Calculated properties

hcp rhodium metal (P6$_{3}$/mmc, no. 194) by MN15-L => calculated band gap 0.00 eV [observed: Rh (Fm-3m): band gap 0 eV (a metal, no gap)]
GaSc$_{3}$O (Pm$\bar{3}$m, no. 221) by HISS => density of states within about 0.2 eV of the Fermi level 0.514 states/eV per atom